| compound | space group | case | lab value | theory | calculated energy band gap [eV] |
|---|---|---|---|---|---|
| rhombohedral LiO2Rh | #166 | constrained to the LiCoO2 lattice | - | LDA | 1.18 |
| zinc-blende CdSe | - | uniaxially strained by -0.8% along [001] | unstrained CdSe (zincblende, F-43m): band gap 1.7 eV (300 K) | HSE06@PBE | 1.35 |
| cubic AlMoRu2 | #225 | - | - | AM05 | 0.00 |
| strontiofluorite (F2Sr) | - | - | - | HSEsol | 8.99 |
| KAs4O6Br | P6/mmm | on the lattice of KAs4O6Cl | - | MS2 | 3.38 |
| hexagonal N2NbV | #187 | - | - | rVV10 | 0.00 |
| rock-salt CaS | #225 | - | band gap 4.4 eV | PW91 | 2.34 |
| tetragonal AsB2Sb | #115 | +3% isotropic strain within the (100) plane | - | PBEsol | 0.52 |
| rhombohedral NaSbTe2 | #166 | constrained to the AgSbTe2 lattice | unstrained NaSbTe2 (alloy, Fm-3m): band gap 0.47 eV | rSCAN | 0.90 |
| hexagonal AlTi | #187 | superlattice with 3/3 periodicity | AlTi (phase not stated): band gap 0 eV (metallic, no gap) | r2SCAN | 0.00 |
| tetragonal N3TiVZr | #107 | - | - | PBE | 0.00 |
| tetragonal AlAs3Ga2 | #119 | uniaxially strained by +2.25% along [100] | - | PBEsol | 0.65 |
| antifluorite Li2Se | - | - | - | GW (G0W0@PBEsol) | 4.35 |
| rhombohedral CdCl2 | #166 | +2.4% uniaxial deformation along [11-20], cell otherwise fixed | unstrained CdCl2 (R-3m): band gap 6.4 eV (single crystal, near-normal-incidence reflectance) | LDA | 3.01 |
| stishovite (O2Si) | #136 | uniaxially strained by -2% along [110] | unstrained O2Si (P42/mnm): optical gap 8.75 eV (single crystal, 290 K, optical absorption threshold) | HSE06@PBE | 7.71 |
| wurtzite ZnO | P63mc | at 6 GPa | ZnO (wurtzite, P63mc) at ambient pressure: band gap 3.2 eV | PBE | 0.78 |